{"compound": "Bi3Sr4", "space_group": "#220", "system": "In_Bi, In doping level: 16.7%", "method": "DFT (LDA)", "density of states within about 0.4 eV of the Fermi level [states/eV per atom]": 0.544}
{"compound": "beta-GaSe", "space_group": "#194", "system": "atomically thin sheet, 2-layer", "method": "PBE+D3(BJ)", "cleavage energy [J/m2]": 0.3}
{"compound": "Ta2TiMgO8", "space_group": "#3", "system": "Nb_Ta (6-fold site), on 1 of 4 sublattice sites", "method": "DFT-HSE06", "calculated widest gap near the Fermi level [eV]": 4.298, "calculated gap between filled and empty levels [eV]": 4.298}
{"compound": "Co3Ge2S2", "space_group": "#166", "method": "DFT-PBE", "calculated band gap [eV]": 0.0}
{"compound": "(100) tetragonal HfO2 surface", "system": "7.2 Å thick film", "method": "revPBE", "calculated smallest direct gap [eV]": 3.898, "expt.": "bulk HfO2 (phase not stated): smallest direct gap 5.9 eV"}
{"compound": "MoSeTe", "space_group": "Pm", "system": "sheet, 1 layer", "method": "rSCAN", "ionization potential [eV]": 5.2}
{"compound": "(010) LiNaSb2Se4 surface", "space_group": "#8", "system": "11.5 Å thick film", "method": "HSE06@PBE", "ionization potential [eV]": 5.0}
{"compound": "AlIn2P2As", "space_group": "#156", "system": "Ge_P (next to 3 Al and 1 In), on 1 of 8 sublattice sites", "method": "DFT-PBE", "lattice constant a [Å]": 4.153, "lattice constant c [Å]": 10.31, "mean distance from the doped site to its 4 nearest neighbours [Å]": 2.536, "change in volume per atom [%]": 1.007}
{"compound": "Al3Ga3AsP5", "space_group": "#8", "method": "GFN1-xTB (tight binding)", "longitudinal speed of sound in a polycrystal [km/s]": 5.784, "transverse speed of sound in a polycrystal [km/s]": 3.284, "elastic Debye temperature [K]": 388.0}
{"compound": "Bi2SrO6", "space_group": "#162", "method": "r2SCAN+rVV10", "volume [Å³/atom]": 16, "expt.": "volume 15.77 Å³/atom (diffraction)"}
{"compound": "Re2CaBaH18", "space_group": "#164", "method": "DFT-PBE", "bulk modulus [GPa]": 35}
{"compound": "CuPt-ordered AlInP2", "method": "DFT-r2SCAN", "calculated widest gap near the Fermi level [eV]": 1.671, "calculated gap between filled and empty levels [eV]": 1.671, "expt.": "In0.5Al0.5P (zincblende random alloy, F-43m): smallest direct gap 2.6 eV (film, low-temperature optical absorption)"}
{"compound": "Al3NPAs", "space_group": "#156", "system": "Si_P, on 1 of 4 sublattice sites", "method": "DFT-r2SCAN", "lattice constant a [Å]": 3.650, "lattice constant c [Å]": 9.209, "mean distance from the doped site to its 4 nearest neighbours [Å]": 2.358, "change in volume per atom [%]": 0.811}
{"compound": "chalcopyrite ZnSiAs2", "method": "DFT-PBEsol", "volume [Å³/atom]": 21}
{"compound": "MgCd2Se3", "space_group": "P3m1", "system": "S substituting for Se (next to 4 Cd), 1 in 12", "method": "DFT-PBE", "lattice constant a [Å]": 4.324, "lattice constant c [Å]": 10.56, "mean distance from the doped site to its 4 nearest neighbours [Å]": 2.585, "change in volume per atom [%]": -1.127}
{"compound": "(10-10) PdFe surface", "space_group": "#194", "system": "4.6 Å thick film", "method": "DFT-PBEsol", "work function [eV]": 4.9}
{"compound": "SiGe5N8", "space_group": "#82", "method": "DFT-PBEsol", "lattice constant a [Å]": 6.799, "lattice constant c [Å]": 6.741}
{"compound": "Ag3TlSe2", "space_group": "#12", "method": "MACE-MPA-0 (machine-learned potential)", "formation energy [eV/atom]": -0.2, "expt.": "Ag3TlSe2 (phase not stated): formation enthalpy -113.5 kJ/mol (298 K, EMF)"}
{"compound": "NiO", "space_group": "R-3m", "method": "DFT-r2SCAN", "largest spin moment on one atom [μB]": 1.572, "expt.": "ordered moment 1.8 μB (NaCl type, rhombohedrally distorted, for Ni)"}
{"compound": "ZnCd3Se4", "space_group": "#215", "method": "DFT-r2SCAN", "lattice constant a [Å]": 6.018}
{"compound": "monoclinic ZrO2", "space_group": "#14", "system": "V_O^{0} (3-fold site), in the zirconium-rich limit, using a cell of 24 atoms", "method": "DFT (LDA)", "remark": "doubtful: it includes the strain energy of another functional's geometry", "formation energy [eV]": 1.0}
{"compound": "NiCoSi4", "space_group": "#123", "system": "Fe_Co, on 1 of 4 sublattice sites", "method": "DFT-PBEsol", "lattice constant a [Å]": 3.775, "lattice constant c [Å]": 5.335, "mean distance from the doped site to its 8 nearest neighbours [Å]": 2.290, "change in volume per atom [%]": 0.202}
{"compound": "Cd2BaCSe", "space_group": "#156", "system": "V_Cd^{0} (3-fold site), (0001) biaxial strain ε = -1% (indexed on the ordered crystal's axes), 30 atoms per cell", "method": "DFT-PBE", "remark": "doubtful: the moment doesn't fit the electron count, so bands are partly filled on this k-mesh", "net spin moment of the cell [μB]": 1.556, "largest spin moment on one atom [μB]": 0.213}
{"compound": "GeSi5N8", "space_group": "#6", "system": "V_N^{0} (site 2 of 8), 28-site supercell, all Δμ = 0 relative to the elemental phases", "method": "SevenNet-0 (machine-learned potential)", "formation energy [eV]": 5.3}
{"compound": "(11-20) WC-type NbN surface", "space_group": "#187", "system": "7.3 Å thick film", "method": "r2SCAN+rVV10", "remark": "doubtful: it includes the strain energy of another functional's geometry", "surface energy [J/m2]": 3.5}
{"compound": "(11-20) CdGePAs surface", "space_group": "#160", "system": "6.2 Å thick film", "method": "DFT-PBE", "remark": "doubtful: it includes the strain energy of another functional's geometry", "surface energy [J/m2]": 0.4}
{"compound": "Al3Th", "space_group": "#194", "method": "DFT-PBEsol", "formation energy [eV/atom]": -0.4, "expt.": "formation enthalpy -26.7 kcal/mol, or -0.289 eV/atom (298 K)"}
{"compound": "TiHf3C2N2", "space_group": "#99", "method": "AM05", "density of states within about 0.4 eV of the Fermi level [states/eV per atom]": 0.233}
{"compound": "(110) β-Lu2Si2O7 surface", "system": "5.3 Å thick film", "method": "DFT-PBEsol", "electron affinity [eV]": 2.9}
{"compound": "(11-20) SnPb2S2Te surface", "space_group": "#156", "system": "4.3 Å thick film", "method": "PET-MAD-S 1.6 (machine-learned potential)", "surface energy [J/m2]": 0.2}
{"compound": "Si3C", "space_group": "#115", "system": "Si_i^{0}, cell size N_atoms = 32", "method": "BLYP", "density of states within about 0.4 eV of the Fermi level [states/eV per atom]": 0.093}
{"compound": "Sn", "space_group": "P63/mmc", "system": "(0001) surface, 3.8 Å film, hydrogen-capped", "method": "DFT-PBE", "distance between the film's outermost nuclei other than H [Å]": 0.832, "shortest distance between two atoms other than H [Å]": 2.838}